## sodium chlorostannate (Fm3̄m, #225)
HSE06@PBE results
calculated direct gap Eg,dir: 3.675 eV

## TlAu7O4 (C2/m)
DFT-PBE results
electron effective mass m*: 0.89 m_e

## Al2 Cu1 (P4/mmm, #123)
PET-MAD-S 1.6 (machine-learned potential) results
relative energy E_rel (reference: C2/m structure): 39.81 meV atom⁻¹

## ordered YSc₂.₅In₀.₅N₄ (C222, #21)
DFT (LDA) results
enthalpy of formation: -1.99 eV per atom

## ordered In₀.₇₅Ga₀.₂₅ (Cmmm, #65), at a pressure of 4 GPa
DFT (LDA) results
remark: doubtful
average band velocity magnitude at EF: 11.45 10⁵ m/s

## Ba3 Hf2 O9 Sn1 (P4/mmm, #123)
MACE-MPA-0 (machine-learned potential) results
remark: without LO-TO splitting
top zone-centre optical mode: 706 cm^-1

## Al16 Co9 La2 (Immm, #71)
DFT-PBE results
enthalpy of formation: -0.49 eV per atom

## Al2 Ni1 Rh1 (P4/mmm, #123)
RPBE results
atomic volume: 13.2 Å³ per atom

## ordered Sc₀.₆Al₀.₄N (C2/m, #12), biaxially strained by -1.5% in the (100) plane
DFT-r2SCAN results
maximum first-shell bond length around nitrogen: 2.295 Å
strain along the (100) plane normal: 0.742 %

## ordered Ge₀.₂₅Si₀.₇₅ (P6̄m2, #187), biaxially strained by +1.5% in the (112̄0) plane
GFN1-xTB (tight binding) results
remark: without LO-TO splitting
top zone-centre optical mode: 430 cm^-1
experiment: Ge0.25Si0.75 (diamond-type random alloy, Fd-3m): highest zone-centre phonon 502 cm⁻¹ (film, 300 K, Raman scattering)

## Ir1 La1 Na1 O4 (I4mm, #107)
rSCAN results
calculated E_gap: 0.00 eV

## lanthanum orthoniobate (I4₁/a, #88), biaxially strained by +3% in the (001) plane
DFT-PBEsol results
unit-cell edge length a: 5.534 Å
lattice constant c: 11.23 Å
D_calc: 5.714 g/cc
avg. NN distance rNN: 1.975 Å
shortest La nearest-neighbour distance: 2.474 Å
maximum first-shell bond length around lanthanum: 2.572 Å
experiment: unstrained LaNbO4 (monoclinic, C2/c): density 5.906 g/cm³ (powder, X-ray density, XRD unit cell)

## As1 In3 P1 Sb1 (Cm, #8)
PET-MAD-S 1.6+D3(BJ) (machine-learned potential) results
remark: without LO-TO splitting
top zone-centre optical mode: 310 cm^-1

## MgSn2O3 (P21/m), +1.2% uniaxial strain along [010]
PET-OMat-S+D3(BJ) (machine-learned potential) results
E(ε) − E(0): 0.498 meV atom⁻¹
applied uniaxial stress (σ > 0 for tension): 0.841 GPa

## Cu3PS4 (P21)
rSCAN results
D(E) averaged from about 0.4 eV below to about 0.4 eV above EF: 0.449 states/eV per atom

## Fe1 O4 Ti1 Zn1 (P4₁22, #91)
DFT-r2SCAN results
calculated band gap on the k-point mesh, which may exceed the true gap (0 if below 0.1 eV): 0.50 eV

## Ag4 Cd2 Pd1 Zn1 (R3̄m, #166)
MACE-MPA-0 (machine-learned potential) results
remark: without LO-TO splitting
top zone-centre optical mode: 147 cm^-1

## palladium (Fd3̄m, #227)
MEAM (force field) results
atomic volume: 16.1 Å³ per atom
experiment: Pd (Fm-3m): volume 14.71 Å³/atom (diffraction)

## ordered KCuSe₀.₅Te₀.₅ (P4mm, #99)
DFT-PBEsol results
remark: without LO-TO splitting
top zone-centre optical mode: 163 cm^-1

## rutile cobalt difluoride, biaxially strained by -1.6% in the (001) plane
DFT-PBEsol results
remark: without LO-TO splitting
top zone-centre optical mode: 488 cm^-1

## ordered Cd₀.₅Hg₀.₅ClBr (P2₁/m, #11)
PBE+D3(BJ) results
calculated E_gap: 2.12 eV

## ordered Hf₀.₅Zr₀.₅Se₂ (R3̄m, #166), biaxially strained by +1% in the (0001) plane, cell otherwise fixed
DFT-PBEsol results
avg. NN distance rNN: 2.662 Å
shortest Hf nearest-neighbour distance: 2.642 Å
maximum first-shell bond length around hafnium: 2.904 Å

## ordered In₀.₇₅Ga₀.₂₅Se (P3m1, #156), -0.5% axial strain in the [11̄00] direction
PBE+D3(BJ) results
hole effective mass mh* harmonically averaged over directions: 0.128 m_e
E(ε) − E(0): 0.121 meV atom⁻¹
applied uniaxial stress (σ > 0 for tension): -0.287 GPa

## La2 O6 Ru1 V1 (P4/mmm, #123), at a pressure of 7.5 GPa
DFT-PBE results
relative volume variation: -3.687 %

## Mo1 Si4 Ti3 (Pmmm, #47), biaxially strained by -2.25% in the (010) plane, cell otherwise fixed
PET-OMat-S (machine-learned potential) results
E(ε) − E(0): 19.90 meV atom⁻¹
mean in-plane stress (negative in compression): -10.33 GPa

## Al1 Ge2 V1 (R3m, #160), at a pressure of 20 GPa
DFT (LDA) results
atomic volume: 13.0 Å³ per atom

## HfMoO5 (Pmn21), -1.2% uniaxial strain along [010]
DFT-PBE results
remark: doubtful
hole effective mass mh* harmonically averaged over directions: 3.972 m_e

## Ge1 O8 Si2 Zr1 (C2, #5)
HSE06@PBE results
calculated direct gap Eg,dir: 6.466 eV

## O6 Pb1 Sr2 Ti1 (P4/mmm, #123)
DFT-PBEsol results
enthalpy of formation: -2.45 eV per atom

## Bi2 Mn1 Se2 Te2 (R3m, #160), biaxially strained by +2% in the (0001) plane
PBE+D3(BJ) results
unit-cell edge length a: 4.245 Å
lattice constant c: 38.13 Å
D_calc: 7.416 g/cc
avg. NN distance rNN: 2.887 Å
shortest Bi nearest-neighbour distance: 2.883 Å
maximum first-shell bond length around bismuth: 3.231 Å

## Co1 Fe1 Ni2 (Cm, #8), biaxially strained by +3% in the (001) plane
MACE-MPA-0 (machine-learned potential) results
E(ε) − E(0): 16.34 meV atom⁻¹
mean in-plane stress (negative in compression): 7.271 GPa

## Al5 Ni1 W2 (P4/mmm, #123)
EAM (force field) results
atomic volume: 16.1 Å³ per atom